According to DFT (r2SCAN), IrFe3Ti2 (P6_3/mmc) has a calculated band gap with spin-orbit coupling of 0.00 eV. At the DFT (r2SCAN) level, Y3Pt2Sn3 (Cmcm) shows a calculated band gap with spin-orbit coupling of 0.00 eV. According to DFT (r2SCAN), UCrLiSe4 (Imma) has a calculated band gap with spin-orbit coupling of 0.00 eV. At the DFT (r2SCAN) level, Cu3Pt12Co (P4/mmm) shows a calculated band gap with spin-orbit coupling of 0.00 eV. According to DFT (r2SCAN), Y5Au4Ga (P4/mmm) has a calculated band gap with spin-orbit coupling of 0.00 eV. According to hybrid DFT (HSE06), Cs4MnSbCl12 (P4/mmm) has a calculated band gap with spin-orbit coupling of 0.92 eV. At the r²SCAN+rVV10 level, In3Te (Imm2) shows a calculated band gap with spin-orbit coupling of 0.00 eV. According to hybrid DFT (HSE06), TlCsTe2Se4 (I-42m) has a calculated band gap with spin-orbit coupling of 0.00 eV. According to hybrid DFT (HSE06), AuCs4Se (I4_1/amd) has a calculated band gap with spin-orbit coupling of 0.00 eV. According to DFT (r2SCAN), IrErGe2 (Immm) (remark: 4f levels left out) has a calculated band gap with spin-orbit coupling of 0.00 eV. According to r²SCAN+rVV10, Cr4GeTe8 (F-43m) has a calculated band gap with spin-orbit coupling of 0.00 eV. At the DFT (r2SCAN) level, BaSrSn4 (P2/m) shows a calculated band gap with spin-orbit coupling of 0.00 eV. According to r²SCAN+rVV10, ZnAuCs2O (P2_1/m) has a calculated band gap with spin-orbit coupling of 0.00 eV. According to DFT (r2SCAN), Mg3Au2Ge (P4/mmm) has a calculated band gap with spin-orbit coupling of 0.00 eV. According to r²SCAN+rVV10, HfPo2 (P-3m1) has a calculated band gap with spin-orbit coupling of 0.00 eV. At the DFT (r2SCAN) level, Hf3Ni2Zn (P4/mmm) shows a calculated band gap with spin-orbit coupling of 0.00 eV. At the hybrid DFT (HSE06) level, ordered Ba0.5Sr2.5Bi2 (C2/m) shows a calculated band gap with spin-orbit coupling of 0.07 eV. According to hybrid DFT (HSE06), AlBa2Te4 (P2_1/m) has a calculated band gap with spin-orbit coupling of 0.00 eV. According to DFT (r2SCAN), AlPtCa (Pbcm) has a calculated band gap with spin-orbit coupling of 0.00 eV. According to DFT (r2SCAN), MnPd9Bi2 (P4/mmm) has a calculated band gap with spin-orbit coupling of 0.00 eV. At the DFT (r2SCAN) level, Au2Pd6Sc (P4_2/mnm) shows a calculated band gap with spin-orbit coupling of 0.00 eV. At the DFT (r2SCAN) level, Pt2PdGe4 (C2/m) shows a calculated band gap with spin-orbit coupling of 0.00 eV. According to DFT (r2SCAN), AgPt2Sc2 (P4/mbm) has a calculated band gap with spin-orbit coupling of 0.00 eV. According to DFT (r2SCAN), Ir6Cr5Si (Immm) has a calculated band gap with spin-orbit coupling of 0.00 eV. According to DFT (r2SCAN), ReBeSr2N4 (P2_1/m) has a calculated band gap with spin-orbit coupling of 0.00 eV. In experiments on Bi2Rb (Fd-3m), the band gap is 0 eV (a metal, no gap). At the r²SCAN+rVV10 level, Bi2Rb (Fd-3m) shows a calculated band gap with spin-orbit coupling of 0.00 eV. At the hybrid DFT (HSE06) level, Ca2AgBi (P4/mmm) shows a calculated band gap with spin-orbit coupling of 0.00 eV. At the hybrid DFT (HSE06) level, CoHfP (Pnma) shows a calculated band gap with spin-orbit coupling of 0.00 eV. At the DFT (r2SCAN) level, V4InSnC2 (P-6m2) shows a calculated band gap with spin-orbit coupling of 0.00 eV. According to DFT (r2SCAN), AlTaZrC (P6_3mc) has a calculated band gap with spin-orbit coupling of 0.00 eV. At the DFT (r2SCAN) level, BiAg2 (Fd-3m) shows a calculated band gap with spin-orbit coupling of 0.00 eV. According to hybrid DFT (HSE06), ordered AgTe0.5Se1.5 (Immm) has a calculated band gap with spin-orbit coupling of 0.00 eV.